DFT results

In3BP4 (Amm2) by DFT-LDA (remark: doubtful: the gap is so narrow that the bands may be crossed or inverted) -> computed minimum direct band gap 0.115 eV
ordered HgBeSe0.5Te1.5 (P3m1) by PBE0 -> computed minimum direct band gap 1.173 eV
Zn3Pb2Te5 (R3m), at 3 GPa by HSE06 hybrid DFT -> computed minimum direct band gap 1.489 eV
AlAg2BSe4 (I-4) by DFT (PBEsol) -> computed minimum direct band gap 1.282 eV
C20H14N2S6 (P2_1/c), at 3 GPa by HSE06+D3(BJ) -> computed minimum direct band gap 1.315 eV
Ag6Ge2O7 (P21), +2% uniaxial strain along [001], other dimensions held by HISS -> computed minimum direct band gap 2.162 eV
AgLa5S8 (I-4), (100) plane strained biaxially by +1.6% by HSE06 hybrid DFT -> computed minimum direct band gap 2.763 eV, strain energy 3.729 meV per atom, mean biaxial stress (tension positive) 1.727 GPa
ordered RbAlSe1.5S0.5 (P1), at 4 GPa by rSCAN -> computed minimum direct band gap 3.748 eV
zinc metasilicate (Pnma) by WC -> computed minimum direct band gap 3.773 eV
TaScS4 (P2/m) by HISS+SOC -> computed minimum direct band gap 1.157 eV
YLiO2 (P63/mmc) by HSE06 hybrid DFT -> computed minimum direct band gap 4.896 eV, mh* (harmonic average over directions) 1.338 m_0
C3H6Cl6Si3 (P-1), at 2 GPa by r²SCAN+D3(BJ)-ATM -> computed minimum direct band gap 5.810 eV
ordered YInSe0.5S2.5 (Cm) by rev-vdW-DF2 -> computed minimum direct band gap 0.641 eV
CoNaCs2C6N6 (Fm-3m), (001) plane strained biaxially by +2.4% by WC -> computed minimum direct band gap 4.240 eV
ZnBeSeTe (R3m) by evGW0@r²SCAN -> computed minimum direct band gap 3.011 eV
BYNO (Fm-3m), +0.5% [111] uniaxial strain by DFT (PBEsol) -> computed minimum direct band gap 3.018 eV; vs expt.: unstrained Ba2YNbO6 (Fm-3m): band gap = 3.8 eV (powder, diffuse reflectance)